Zr2VN3 (Immm) (+1% uniaxial strain along [100]) was studied in DFT-PBEsol, where its atomic volume equals 10.9 Å^3/atom. Within DFT (r2SCAN), tetragonal Co$_{6}$Ga$_{4}$LiZn (I4/mmm) ((100) plane strained biaxially by +1%) is found to have an atomic volume of 11.5 Å^3/atom. Within TM, orthorhombic Ni$_{3}$W (Pmmn) is found to have an atomic volume of 11.6 Å^3/atom. Within DFT-PBEsol, La7YO12 (Pm) (at 6 GPa) is found to have an atomic volume of 14.4 Å^3/atom. Within MACE-MPA-0 (machine-learned potential), rhombohedral cupric sulfide (R3m) is found to have an atomic volume of 18.1 Å^3/atom. In the lab, CuS (P63/mmc) shows a volume of 16.82 Å³/atom (55 K, diffraction). Within EAM (force field), monoclinic Ag$_{2}$Au$_{9}$Ni (C2/m) is found to have an atomic volume of 16.4 Å^3/atom. MgZnGa (I4mm) was studied in MS0 (remark: doubtful: it relaxed to a cell whose proportions differ from the given one's by over 8%), where its atomic volume equals 17.5 Å^3/atom. Within DFT-PBEsol, orthorhombic Mg$_{2}$Pb$_{3}$S$_{3}$Se$_{2}$ (Imm2) ((001) plane strained biaxially by +2%) is found to have an atomic volume of 24.3 Å^3/atom.